Within GGA-PBEsol, the (0001) surface of Ti3AgS3 (space group P63/mmc) (11.2 Å film) is found to have a theoretical electronic band gap of 0.00 eV. A free-standing 2D crystal of ScAlSe3 (space group P3m1, #156) (layer number N = 1) was studied in HSEsol, where its theoretical electronic band gap equals 1.84 eV. KTaO3 (space group P4mm, #99) was studied in HSE06, where its theoretical electronic band gap equals 3.58 eV. Experimentally, KTaO3 (perovskite, Pm-3m) has a band gap of 3.6 eV. Within GGA-PBE, a (010) slab of K2CuAs (space group Cmcm, #63) (film thickness 7.6 Å) is found to have a theoretical electronic band gap of 0.00 eV. A (101) slab of phi-AgIn2 (space group I4/mcm, #140) (film thickness 11.1 Å) was studied in GGA-PBE, where its theoretical electronic band gap equals 0.00 eV. When bulk AgIn2 (C16, I4/mcm) is measured, the band gap is 0 eV (a metal, no gap). Within AM05, a (100) slab of delta′-Ti2N (space group I4_1/amd, #141) (film thickness 6.2 Å) is found to have a theoretical electronic band gap of 0.00 eV. The (001) surface of rock-salt TiN (space group Fm-3m) (14.9 Å film) was studied in GGA-PBE, where its theoretical electronic band gap equals 0.00 eV. Measurements on bulk TiN (rock-salt (B1), Fm-3m) find a band gap of 0 eV (a metal, no gap). Within HSEsol, Al3As2Sb (space group I-4m2, #119) is found to have a theoretical electronic band gap of 1.74 eV. CdI2-type GeI2 (space group P-3m1) was studied in PBE0@PBE, where its theoretical electronic band gap equals 3.28 eV. Experiment gives it a band gap of 2.59 eV (optical measurement). The (010) surface of Ta3NbC4 (space group C2/m) (6.3 Å film) was studied in r²SCAN, where its theoretical electronic band gap equals 0.00 eV. Within r²SCAN, a (11-20)-oriented film of NiCu (≈7-Å-thick layer, film plane {110} in the underlying cubic frame, outermost Cu exchanged for Ru) is found to have a theoretical electronic band gap of 0.00 eV. A (11-20) slab of AlB2-type HfB2 (space group P6/mmm, #191) (film thickness 10.9 Å) was studied in optB88-vdW, where its theoretical electronic band gap equals 0.00 eV. Measurements on bulk HfB2 (P6/mmm) find a band gap of 0 eV (a metal, no gap). Ru2CSi (space group P21) was studied in GGA-PBEsol, where its theoretical electronic band gap equals 0.00 eV. A (110)-oriented film of TiFe (approx. thickness 8 Å, Ru instead of the outermost Fe) was studied in rev-vdW-DF2, where its theoretical electronic band gap equals 0.00 eV. Within PBE0@PBE, a (010) slab of monoclinic ZrO2 (film thickness 10.4 Å) is found to have a theoretical electronic band gap of 4.19 eV. Experiment gives bulk ZrO2 (P21/c) a band gap of 5.5 eV. Within GGA-PBEsol, the (010) surface of Ta2O5 (space group Cmmm) (6.6 Å film) is found to have a theoretical electronic band gap of 1.83 eV. In experiments on bulk Ta2O5 (orthorhombic), the band gap is 4.1 eV. A (001) slab of MoOSe (space group P2_13, #198) (film thickness 5.6 Å) was studied in r²SCAN (remark: doubtful: the cells may differ in a second way, such as a distortion that only some of them made, so their differences needn't come from the stated change), where its theoretical electronic band gap equals 0.20 eV. ordered Na2Mo0.5W0.5O4 (space group F-43m, #216) was studied in r²SCAN+rVV10, where its theoretical electronic band gap equals 4.96 eV. The (010) surface of La2S3 (space group Pnma) (6.1 Å film) was studied in LDA, where its theoretical electronic band gap equals 1.71 eV. Measurements on bulk La2S3 (phase not stated) find a band gap of 3.0 eV. NbMo2 (space group P-3m1, #164) was studied in r²SCAN, where its theoretical electronic band gap equals 0.00 eV. IrNi2Au (space group Pmmm, #47) was studied in GGA-PBEsol, where its theoretical electronic band gap equals 0.00 eV. CsCl (space group Pm-3m, #221) was studied in LDA, where its theoretical electronic band gap equals 4.97 eV. Experiment gives CsCl (Pm-3m) a band gap of 8.3 eV. A (11-20) slab of NiAl3 (space group R-3m, #166) (film thickness 8.4 Å) was studied in vdW-DF-cx, where its theoretical electronic band gap equals 0.00 eV. Experimentally, bulk NiAl3 (Pnma) has a band gap of 0 eV (metallic, no gap). c-Si was studied in B3PW91, where its theoretical electronic band gap equals 1.72 eV. As measured, it has a band gap of 1.1 eV (diamond structure, 0 K). The (100) surface of stishovite (SiO2) (space group P42/mnm) (10.6 Å film) was studied in HSE06@PBE, where its theoretical electronic band gap equals 6.52 eV. When bulk SiO2 (P42/mnm) is measured, the optical gap is 8.75 eV (single crystal, 290 K, optical absorption threshold). Within PBE+D3(BJ), a (110) slab of rock-salt MgS (film thickness 7.3 Å) is found to have a theoretical electronic band gap of 1.66 eV. Within GGA-PBE, a (100) slab of GeSi2 (space group I-4m2, #119) (7.9-Å-thick slab passivated with hydrogen) is found to have a theoretical electronic band gap of 1.21 eV. Within GGA-PBEsol, a (110) slab of ordered Sc0.5In0.5N (space group P4/mmm, #123) (film thickness 9.1 Å) (remark: doubtful: the gap is so narrow that the bands may be crossed or inverted) is found to have a theoretical electronic band gap of 0.12 eV. ScIn2GaAl2N6 (space group Cm, #8) was studied in GGA-PBEsol, where its theoretical electronic band gap equals 1.60 eV. Sr4Zr2SnPbO12 (space group P4/m, #83) was studied in GGA-PBE, where its theoretical electronic band gap equals 1.77 eV. wurtzite CuCl was studied in GGA-PBE, where its theoretical electronic band gap equals 0.56 eV. When CuCl (F-43m) is measured, the band gap is 3.39 eV (2 K). SrH2 (space group Fm-3m, #225) was studied in PBE0@PBE, where its theoretical electronic band gap equals 2.53 eV.